Calculated properties

Ac2SiBr2 in P-3m1, sheet, 2 layers / rev-vdW-DF2 / ionization energy 4.79 eV
cadmium monoxide (CdO) in P6$_{3}$/mmc, no. 194, (0001) facet, thickness t = 11.8 Å / r2SCAN+rVV10 / ionization energy 5.36 eV
CsSbF4 in C2, (100) surface, 3.8 Å film / mBEEF / ionization energy 7.22 eV
silver indium ditelluride (AgInTe$_{2}$) in P3m1, no. 156, (11$\bar{2}$0) facet, thickness t = 6.8 Å / DFT-LDA / ionization energy 5.32 eV
CsRb$_{4}$Br$_{5}$(0 1 0) in Immm, no. 71, thickness t = 10.4 Å / DFT (PBEsol) / ionization energy 5.81 eV
Cd$_{3}$ZnS$_{2}$Se$_{2}$(0 1 0) in Amm2, no. 38, thickness t = 5.3 Å / TASK / ionization energy 5.00 eV
InAlSe$_{2}$(1 0 0) in C2/c, no. 15, thickness t = 12.0 Å / BLYP / ionization energy 4.92 eV
InGeS$_{3}$ in C2/m, no. 12, atomically thin sheet, layer number N = 1 / HSE06+D3(BJ) / ionization energy 6.14 eV
iron sesquioxide (Fe$_{2}$O$_{3}$), slab model of the (100) surface, thickness ~10 Å, Al replacing the outermost Fe atoms / DFT (r2SCAN) (remark: doubtful) / ionization energy 5.30 eV
In$_{4}$AlP$_{2}$Sb$_{3}$(1 0 0) in C2, no. 5, thickness t = 4.9 Å / hybrid DFT (HSE06) (remark: doubtful: the run may have ended in a false, metastable or unconverged electronic or spin state) / ionization energy 4.67 eV
Cu$_{2}$InAlS$_{4}$(1 0 0) in I$\bar{4}$2m, no. 121, thickness t = 8.1 Å / DFT (r2SCAN) / ionization energy 5.09 eV
HfSnSSe$_{3}$, neutral V$_{Se}$ (site 3 of 3) in a sheet, 24-atom supercell / DFT (PBEsol) (remark: doubtful) / ionization energy 5.75 eV
MgCdS$_{2}$(1 0 0) in P$\bar{4}$m2, no. 115, thickness t = 6.1 Å / DFT (PBEsol) / ionization energy 5.94 eV
tin ditelluride (SnTe$_{2}$) in Pa$\bar{3}$, no. 205, (1 1 0) facet, thickness t = 10.6 Å / DFT (PBEsol) / ionization energy 4.22 eV
CaMgP$_{2}$Se$_{6}$ in R3, no. 146, atomically thin sheet, number of layers: 2 / vdW-DF-cx / ionization energy 6.21 eV
ScIn3S6 in P21/m, (010) surface, 3.8 Å film / hybrid DFT (HSE06) / ionization energy 7.12 eV
Al2O3 in C2/c, (010) surface, 5.7 Å film / hybrid DFT (HSE06) / ionization energy 8.15 eV
MgCd2STe2 in Cm, (010) surface, 11.0 Å film / hybrid DFT (HSE06) / ionization energy 6.19 eV
CsAgSe4 in P212121, (010) surface, 8.9 Å film / MVS (remark: doubtful: the cell's symmetry or starting geometry may have kept it from a lower structure) / ionization energy 4.47 eV
barium cobaltate (BaCoO$_{3}$) in Cmcm, no. 63, (1 0 0) facet, thickness t = 5.7 Å / hybrid DFT (HSE06) / ionization energy 5.02 eV
strontium tellurate (SrTeO$_{4}$) in C2/c, no. 15, (0 0 1) facet, thickness t = 4.1 Å / DFT-LDA / ionization energy 6.12 eV
LiCNS(0 1 0) in Pnma, no. 62, thickness t = 7.3 Å / DFT (PBEsol) (remark: doubtful: the cells may differ in a second way, such as a distortion that only some of them made, so their differences needn't come from the stated change) / ionization energy 6.39 eV
Cs$_{2}$CaF$_{4}$(0 0 1) in I4/mmm, no. 139, thickness t = 7.4 Å / hybrid DFT (HSE06) / ionization energy 7.29 eV
strontium tin oxide (SrSnO$_{3}$) in Cmcm, no. 63, (1 1 0) facet, thickness t = 12.2 Å / hybrid DFT (HSE06) / ionization energy 5.67 eV [measured: SrSnO3 (Pnma): ionisation energy 7.923 eV (film, 11 nm, in situ UPS)]
HfZrSSe$_{3}$ in Cm, no. 8, atomically thin sheet, layer number N = 1 / DFT-LDA / ionization energy 5.91 eV
YTaN$_{2}$O(1 1 0) in Pmc2$_{1}$, no. 26, thickness t = 9.4 Å / DFT (PBEsol) / ionization energy 5.85 eV
Ca$_{4}$N$_{2}$ClI(11$\bar{2}$0) in R$\bar{3}$m, no. 166, thickness t = 9.2 Å / SOGGA / ionization energy 3.33 eV
MgCu$_{2}$In$_{2}$S$_{5}$(0 1 0) in Cm, no. 8, thickness t = 3.9 Å / DFT (r2SCAN) / ionization energy 5.29 eV
CuNb2O6, (100) film, about 11 Å thick (on the ordered crystal's own axes), with S for the outermost O / DFT (r2SCAN) (remark: doubtful) / ionization energy 6.46 eV
K$_{2}$TlBr$_{3}$(1 0 0) in Immm, no. 71, thickness t = 9.3 Å / SCAN+rVV10 / ionization energy 5.49 eV
tricalcium dinitride (Ca$_{3}$N$_{2}$) in P$\bar{3}$m1, no. 164, (10$\bar{1}$1) facet, thickness t = 17.8 Å / hybrid DFT (HSE06) / ionization energy 2.82 eV
MgLu$_{2}$TiO$_{6}$(0 1 0) in P2$_{1}$/c, no. 14, thickness t = 5.5 Å / DFT (r2SCAN) / ionization energy 6.04 eV